## TlAuTe2 (P4/mbm)
r2SCAN+rVV10 results
net magnetic moment: 0.00 μB/atom

## NaBiTe2 (R-3m)
r2SCAN results
density: 6.14 g/cm³
energy above competing phases: -58 meV/atom

## ThIn (Pm-3m)
r2SCAN results
formation energy: -0.28 eV/atom

## RbNaSiF6 (F-43m)
PBEsol, quasi-harmonic to first order results
mean linear thermal expansion at 300 K by PBEsol: 33.5 10⁻⁶/K
mean Grüneisen parameter at 300 K by PBEsol: 1.40

## nickel tantalate (NiTa2O6) (P42/mnm)
PBEsol+DMFT at 600 K results
magnetic ions' share of the states at the poorer edge of that gap: 2 %

## Ta4GeB4C (R3m)
r2SCAN results
net magnetic moment: 0.00 μB/atom

## antimony pentoxide (Sb2O5) (F-43m)
r2SCAN results
volume: 16.4 Å³/atom
observed: Sb2O5 (C2/c): volume = 11.37 Å³/atom (diffraction)

## ScTi2MnRu4 (I41/amd)
r2SCAN results
formation energy: -0.57 eV/atom